Computed values

monoclinic SnGe3Se2Te2 (space group Pm, #6), (001) biaxial strain, ε = -1%
functional: DFT (r2SCAN)
theoretical band-gap energy: 0.00 eV

AlB3N3Sb (space group Imm2)
functional: HSE06@PBE
theoretical band-gap energy: 1.28 eV

LiCrTe2 (space group P-3m1)
functional: HSE03
theoretical band-gap energy: 0.00 eV

zinc-blende InAs (space group F-43m), +1.5% uniaxial strain along [111]
functional: PBE0
theoretical band-gap energy: 0.39 eV
experiment: unstrained InAs (zinc blende, F-43m): band gap = 0.36 eV

trigonal Cd4Hg2SSe5 (space group P3m1, #156)
functional: HSE06+D3(BJ)
theoretical band-gap energy: 0.72 eV

Sn2HfRuO6 (space group Fm-3m)
functional: DFT-PBE
theoretical band-gap energy: 0.00 eV

GeSe (germanium selenide), sheet, -2% equibiaxial in-plane strain
functional: PW91
remark: doubtful
theoretical band-gap energy: 1.02 eV

WMoS4 (space group P-6m2), at 2 GPa
functional: BLYP
theoretical band-gap energy: 0.71 eV
experiment: WMoS4 (alloy, P63/mmc) at ambient pressure: band gap = 1.4 eV (photoluminescence at ambient conditions)

lithium niobite (LiNbO2), +1% equibiaxial strain in (0001), other strain components zero
functional: DFT-PBEsol
theoretical band-gap energy: 1.56 eV

TaMoS4 (space group P-6m2), +2% biaxial strain in the (0001) plane, other dimensions held
functional: DFT (LDA)
theoretical band-gap energy: 0.00 eV

zinc-blende ZnSe (space group F-43m), -2% biaxial strain in the (001) plane
functional: HSE06@PBE
theoretical band-gap energy: 2.38 eV
experiment: unstrained ZnSe (F-43m): band gap = 2.67 eV (300 K, direct)

cubic SrPb3 (space group Pm-3m, #221), (111) biaxial strain, ε = +3%
functional: DFT (LDA)
theoretical band-gap energy: 0.00 eV
experiment: unstrained SrPb3 (Pm-3m): band gap = 0 eV (a metal, no gap)

trigonal Zr4Mo2ON (space group P-3m1, #164)
functional: DFT (LDA)
theoretical band-gap energy: 0.00 eV

M'-yttrium tantalate
functional: PBE0@PBE
theoretical band-gap energy: 6.65 eV
experiment: optical gap = 5.1 eV (at an unstated temperature, from absorption and luminescence, on a powder)

monoclinic PtP2 (platinum diphosphide) (space group C2/c, #15)
functional: HSEsol
remark: doubtful: the step to a band edge, which was taken from another method's bands, may not hold here
theoretical band-gap energy: 0.56 eV

trigonal MgIn2HfO6 (space group P-3m1, #164), uniaxial strain ε = +2.25% along [11-20]
functional: HSE06@PBE
theoretical band-gap energy: 2.98 eV